Computed values

Q: What does HISS give for a neutral As-on-Sb antisite (As_{Sb}) in orthorhombic B4PAs2Sb (No. 25) (32 atoms/cell)?
A: The calculated largest gap near E_F is 1.672 eV and the calculated energy gap between occupied and unoccupied states is 1.672 eV.

Task: estimate the HISS result for Cu2CdSiS3Te (Cm).
Answer: calculated largest gap near E_F 2.243 eV and calculated energy gap between occupied and unoccupied states 2.243 eV

Q: What does hybrid DFT (HSE06) give for a neutral Cd-on-Te antisite (Cd_{Te}) (site 1 of 2) in trigonal ordered CdSe0.75Te0.25 (No. 156) (48 atoms/cell) (remark: doubtful: the moment doesn't fit the electron count, so bands are partly filled on this k-mesh)?
A: The calculated largest gap near E_F is 0.620 eV, the calculated energy gap between occupied and unoccupied states is 0.000 eV, the M_tot per cell is 1.5 μB and the largest atomic spin magnetic moment is 0.143 μB.

Task: estimate the DFT (LDA) result for CdZn2SSe2 (I-4m2).
Answer: calculated largest gap near E_F 1.034 eV and calculated energy gap between occupied and unoccupied states 1.034 eV

Q: What does DFT (r2SCAN) give for Se incorporated on the I sublattice (Se_{I}) in monoclinic Cd2As3I (No. 15) (25% Se doping)?
A: The calculated largest gap near E_F is 1.069 eV and the calculated energy gap between occupied and unoccupied states is 0.000 eV.

Task: estimate the hybrid DFT (HSE06) result for Ti incorporated on the Al sublattice (Ti_{Al}) (site 1 of 3) in monoclinic ordered Ga0.25Al0.75Sb (No. 9) (site fraction 1/12) (remark: doubtful).
Answer: calculated largest gap near E_F 1.316 eV and calculated energy gap between occupied and unoccupied states 1.316 eV

Q: What does SCAN give for Sb incorporated on the Te sublattice (Sb_{Te}) in tetragonal ordered MgSe0.5Te0.5 (No. 123) (site fraction 1/8)?
A: The calculated largest gap near E_F is 0.892 eV and the calculated energy gap between occupied and unoccupied states is 0.000 eV.

Task: estimate the DD-RSH-CAM result for Sn incorporated on the Si sublattice (Sn_{Si}) (site 2 of 2) in alpha-silicon nitride (site fraction 1/12).
Answer: calculated largest gap near E_F 6.514 eV and calculated energy gap between occupied and unoccupied states 6.514 eV
As measured, undoped Si3N4 (P31c) has an optical gap of 5.6 eV (powder, diffuse reflectance edge).

Task: estimate the hybrid DFT (HSE06) result for Cu incorporated on the Mg sublattice (Cu_{Mg}) in tetragonal ordered Mg0.4Cd0.6S0.8Te0.2 (No. 119) (10% Cu doping) (remark: doubtful: the k-mesh, or the interpolation on it, may be too coarse).
Answer: calculated largest gap near E_F 1.370 eV

Q: What does optPBE-vdW give for orthorhombic CsKZnSn (No. 40)?
A: The calculated largest gap near E_F is 0.676 eV and the calculated energy gap between occupied and unoccupied states is 0.676 eV.

Task: estimate the DFT (LDA) result for a neutral Cl vacancy (V_{Cl}) (2-fold site) in monoclinic PbCdOCl2 (No. 14) (40 atoms/cell).
Answer: calculated largest gap near E_F 2.136 eV and calculated energy gap between occupied and unoccupied states 0.206 eV

Q: What does hybrid DFT (HSE06) give for Sb incorporated on the Si sublattice (Sb_{Si}) (4-fold site) in tetragonal Si5C3 (No. 121) (2.5% Sb doping)?
A: The calculated largest gap near E_F is 0.589 eV and the calculated energy gap between occupied and unoccupied states is 0.000 eV.

Task: estimate the hybrid DFT (HSE06) result for Zr incorporated on the Hg sublattice (Zr_{Hg}) in wurtzite-stannite Cu2HgSiS4 (site fraction 1/4).
Answer: calculated largest gap near E_F 1.014 eV and calculated energy gap between occupied and unoccupied states 1.014 eV

Task: estimate the PBE0 result for a neutral O vacancy (V_{O}) (next to 1 P) in trigonal PbBPO5 (lead borophosphate) (No. 152) (24 atoms/cell).
Answer: calculated largest gap near E_F 5.338 eV and calculated energy gap between occupied and unoccupied states 5.338 eV

Q: What does hybrid DFT (HSE06) give for Rh incorporated on the Al sublattice (Rh_{Al}) in monoclinic WAlO4 (No. 12) (site fraction 1/6)?
A: The calculated largest gap near E_F is 1.910 eV and the calculated energy gap between occupied and unoccupied states is 1.910 eV.

Task: estimate the hybrid DFT (HSE06) result for Sn incorporated on the P sublattice (Sn_{P}) in tetragonal ordered In0.5Al0.5P0.25As0.75 (No. 115) (site fraction 1/4) (remark: doubtful: the k-mesh, or the interpolation on it, may be too coarse).
Answer: calculated largest gap near E_F 0.591 eV, M_tot per cell 1 μB and largest atomic spin magnetic moment 0.249 μB